Within DFT (LDA), Zr2TiSiO8 [I-4, No. 82] is found to have a mean electron effective mass of 2.16 electron masses.

Within LAK, 2H-tungsten(IV) sulfide [P63/mmc, No. 194] (-1.5% [11-20] uniaxial strain) is found to have a hole mass (harmonic mean over directions) of 0.660 m_e. Experiment gives WS2 (single-layer 2H, P63/mmc) a hole mass of 0.45 m_e (monolayer, doped, 85 K, ARPES).

Within DFT (r2SCAN), Al3NPAs [P3m1, No. 156] (biaxial ε_∥ = +1%, (0001) plane) is found to have a volume of 17.8 Å³ per atom.

Ba2SnPbO6 [P4/mmm] (P4/mmm order with 33% unlike pairs) was studied in DFT (r2SCAN), where its energy relative to the Fm-3m order equals 6.007 meV/atom.

Within PBE+U, BiEu2SrSb4 [I4/mcm, No. 140] is found to have a formation energy of -0.59 eV per atom.

Within PET-OMat-S (machine-learned potential), HfTi2BaO6 [P4/mmm, No. 123] is found to have a lowest optical phonon at the zone centre (negative if imaginary) of -136.9 cm⁻¹.

NbSi6C7 [R3m, No. 160] was studied in r²SCAN+SOC, where its density of states within about 0.4 eV of the Fermi level equals 0.160 states/eV per atom.

Within PET-MAD-S 1.6 (machine-learned potential), cubic PbHfO3 [Pm-3m] is found to have a lowest optical phonon at the zone centre (negative if imaginary) of -133.9 cm⁻¹.

Al4Co [R-3m, No. 166] was studied in SevenNet-0 (machine-learned potential), where its shear modulus (Hill average) equals 22.15 GPa, its Young's modulus (Hill average) equals 61.87 GPa, its elastic constant C11 equals 173.0 GPa, its elastic constant C12 equals 112.2 GPa, its elastic constant C13 equals 77.03 GPa and its elastic constant C33 equals 95.48 GPa.

B2 RuTi [Pm-3m, No. 221] was studied in PET-OMat-S (machine-learned potential), where its shear modulus (Hill average) equals 108.4 GPa, its Young's modulus (Hill average) equals 276.7 GPa, its elastic constant C11 equals 400.5 GPa, its elastic constant C12 equals 109.1 GPa, its elastic constant C44 equals 88.79 GPa and its Poisson's ratio (Hill average) equals 0.276.

Within DFT (LDA), Sc3InN4 [C2/m] (-1% biaxial strain in the (001) plane) is found to have an energy relative to the unstrained cell of 3.246 meV/atom and a mean in-plane stress, positive in tension of -4.682 GPa.

Sn2CuAuPd4 [Amm2, No. 38] was studied in DFT (r2SCAN), where its volume equals 16.3 Å³ per atom.

Within DFT (PBE), NiCoGe2 [P21, No. 4] (lattice fixed to that of CoPdGe2) is found to have a density of states within about 0.2 eV of the Fermi level of 0.548 states/eV per atom.

tungsten(VI) chloride [Im-3m, No. 229] (biaxial ε_∥ = +1%, (001) plane) was studied in DFT (LDA), where its theoretical smallest direct gap equals 1.962 eV.

In4As3Sb [Amm2, No. 38] (biaxial ε_∥ = -3%, (001) plane) was studied in PET-OMat-S (machine-learned potential), where its volume equals 30.5 Å³ per atom.

Ge2SiN4 [Cc, No. 9] was studied in DFT (PBE), where its volume equals 11.1 Å³ per atom.

CuSnO2 [P4mm] was studied in DFT (LDA), where its volume equals 14.7 Å³ per atom.

A 2D slab of boron nitride (uniaxial Δa/a_0 = -1.2%, with a the shortest lattice vector) was studied in DFT (PBE), where its mean distance to the nearest neighbour equals 1.440 Å, its height between the outermost atoms equals 0.000 Å, its shortest distance from B to its first shell of neighbours equals 1.440 Å, its longest distance from B to its first shell of neighbours equals 1.449 Å and its transverse strain in the plane equals 0.272 %.

Within GFN1-xTB (tight binding), Ga3InAs4 [P3m1, No. 156] is found to have a volume of 24.3 Å³ per atom.

ZnHgSeTe [R3m] was studied in DFT (r2SCAN) (remark: without LO-TO splitting), where its highest zone-center phonon frequency equals 174 cm⁻¹.

Sc2AlInN4 [Pmm2] was studied in PET-OMat-S+D3(BJ) (machine-learned potential), where its lowest optical phonon at the zone centre (negative if imaginary) equals -113.9 cm⁻¹.

Within DFT (PBE), shandite-type Sn2Co3S2 (spin-polarized, FM) is found to have a largest spin moment on one atom of 0.357 μB. In the lab, Sn2Co3S2 (R-3m) shows an ordered moment of 0.28 μB (for Co, roughly, at 8 K, by neutron diffraction, on co-aligned single crystals).

A 2D slab of GeBi2SeTe3 was studied in r²SCAN+rVV10, where its mean in-plane Young's modulus of the sheet equals 76.47 N/m.

Within MACE-MPA-0 (machine-learned potential), Fe2HgS4 [Fd-3m, No. 227] is found to have a lowest optical phonon at the zone centre (negative if imaginary) of 57.64 cm⁻¹.

Within PBE+D3(BJ), WTaSSe3 [P3m1, No. 156] is found to have a density of 8.820 g/cm³, a mean distance to the nearest neighbour of 2.523 Å, a lattice constant a of 3.317 Å, a lattice constant c of 12.53 Å and a mean distance from the Ta site to its 6 nearest neighbours of 2.573 Å.

Within SevenNet-0 (machine-learned potential), CuPt-ordered AlGaAs2 [R3m, No. 160] (biaxial ε_∥ = +1.2%, (0001) plane) is found to have an energy relative to the unstrained cell of 2.606 meV/atom and a mean in-plane stress, positive in tension of 1.443 GPa.

Within rSCAN, iron monoarsenide [P63/mmc, No. 194] is found to have a density of states within about 0.2 eV of the Fermi level of 0.923 states/eV per atom, a mean Fermi velocity of 2.887 10⁵ m/s, a spin polarisation near the Fermi level of -42.24 % and a largest spin moment on one atom of 1.749 μB. Experimentally, FeAs (MnP type) has an ordered moment of 0.5 μB (for Fe, helical magnetic structure).

KCsGe2Br6 [Pm, No. 6] (-3% [100] uniaxial strain) was studied in HSE06@PBE, where its theoretical band gap equals 3.87 eV.

nitrate of potash [R3m, No. 160] was studied in DFT (PBE), where its lattice constant a equals 5.522 Å, its density equals 2.023 g/cm³, its mean distance to the nearest neighbour equals 1.587 Å, its shortest distance from N to its first shell of neighbours equals 1.270 Å and its longest distance from N to its first shell of neighbours equals 1.270 Å. In the lab, KNO3 (R3m) shows a = 5.47, c = 8.992 Å (single crystal, 298 K, single-crystal X-ray diffraction). In the lab, KNO3 (α, Pnma) shows a density of 2.11 g/cm³ (289 K).

MgCu4Sn [F-43m] (+1.5% uniaxial strain along [110]) was studied in PET-OMAD-S (machine-learned potential), where its volume equals 14.2 Å³ per atom.

Within HSEsol, RuWN2 [P3m1, No. 156] is found to have a theoretical band gap of 0.00 eV.

Within DFT (PBE), Ni5Fe2Pt3 [P4/mmm, No. 123] is found to have a density of 12.99 g/cm³, a mean distance to the nearest neighbour of 2.514 Å, a lattice constant a of 3.033 Å and a mean distance from the Pt site to its 14 nearest neighbours of 2.753 Å.